Calculations on triclinic Ba2SrAg3Cu3Si3Te12 (space group #1) with r²SCAN yield a modulus of rigidity of 17 GPa and a Young's modulus of elasticity of 44 GPa. With r2SCAN+rVV10, we obtain for CuGaGe2P4 (space group I-4) a ΔHf of -0.24 eV atom⁻¹. With GGA-PBEsol, we obtain for tetragonal ScTiN2 (space group #141) a magnetization M of 0.00 Bohr magnetons per atom. With r²SCAN, we obtain for hexagonal HfBeGe (space group #194) an electrical resistivity due to phonon scattering at 300 K in the direction of highest conductivity, calculated with r²SCAN of 14.72 μΩ-cm, a r2SCAN electrical resistivity anisotropy ratio (max/min) of 1.05, a Ziman resistivity ρe-ph at T = 77 K (r²SCAN) of 2.00 μΩ-cm, a r2SCAN phonon-limited TCR at 300 K of 0.400 % per K, an electron momentum relaxation time at 300 K (Drude model) of 47.1 fs and a Drude plasma frequency calculated with r2SCAN of 2.64 eV. With r²SCAN, we obtain for a (211)-oriented cubic Ba4MgSb3O12 surface (space group #229) a specific surface energy of 0.71 J/m². With r²SCAN, we obtain for the (321) surface of Li4Be3B3 (space group Im-3m) a WF of 2.95 eV. Calculations on monoclinic ordered In0.5Ga1.5O3 (space group #8) with r²SCAN yield a density of 5.97 g/cm³, an energy above the lowest-energy combination of other phases of 96 meV atom⁻¹ and a cohesion energy of 4.73 eV atom⁻¹. With r²SCAN, we obtain for monoclinic CaHf2N3 (space group #12) a mean atomic volume of 12.3 Å^3/atom. Calculations on rhombohedral TlInF6 (space group #148) with r2SCAN, without spin-orbit coupling, averaged at 300 K yield a ⟨mh*⟩ of 2.61 mₑ. With r2SCAN+rVV10, we obtain for the (102) surface of LiAgAl2S4 (space group I-4) a specific surface energy of 0.81 J/m². With r²SCAN, we obtain for rhombohedral Pb5Te2 (space group #166) a theoretical band-gap energy of 0.00 eV. With r²SCAN, we obtain for hexagonal SrMg3Hg2 (space group #191) a magnetization M of 0.00 Bohr magnetons per atom. Calculations on hexagonal Zr6SnTe2 (space group #189) (no spin) with r2SCAN+rVV10 yield a mean atomic volume of 22.6 Å^3/atom. With r2SCAN with the coupling to phonons, we obtain for rhombohedral Zr2Nb2C3O (space group #166) a linear specific heat coefficient at the r2SCAN level of 9.47 mJ/(mol K²). Calculations on monoclinic BaTeF6 (space group #11) (gap: G0W0) with G0W0 from r2SCAN yield a theoretical minimum direct G0W0 band gap without excitonic effects of 8.31 eV. Measurements on BaNiO2 (Cmcm) find a volume of 15.66 Å³/atom (diffraction). Calculations on BaNiO2 (space group P6/mmm) with r2SCAN+U yield a mean atomic volume of 15.5 Å^3/atom. With GGA-PBEsol, we obtain for rhombohedral PdBe2 (space group #166) a ΔHf of -0.43 eV atom⁻¹. Calculations on rhombohedral LiSr2Ac3Al2Ta2O15 (space group #167) with r²SCAN yield a magnetization M of 0.00 Bohr magnetons per atom. Calculations on MgInGaTe2Se2 (space group C2) with HSE yield a theoretical band-gap energy of 1.99 eV. With r²SCAN, we obtain for monoclinic Nd4TaN5 (space group #12) an energy width ΔE of the transparent range above the lowest plasmon resonance of 0.00 eV, a width of the hyperbolic energy window of 0.00 eV, a C*ab of 14, a CIELAB lightness of 47, an a* (redness/greenness) of -7 and a yellowness (b*) of -13. Calculations on trigonal SrNi9 (space group #147) with r²SCAN yield a mean atomic volume of 14.9 Å^3/atom. With r²SCAN, we obtain for cubic nickel digermanide (space group #225) a modulus of rigidity of 36 GPa and a Young's modulus of elasticity of 99 GPa. Calculations on monoclinic CaSnTe2 (space group #6) with r2SCAN+rVV10 yield a ΔHf of -1.09 eV atom⁻¹. With HSE06 with spin-orbit coupling where it matters, over all directions, we obtain for tetragonal MnAlSi (space group #129) a conduction-band effective mass of 1.52 mₑ.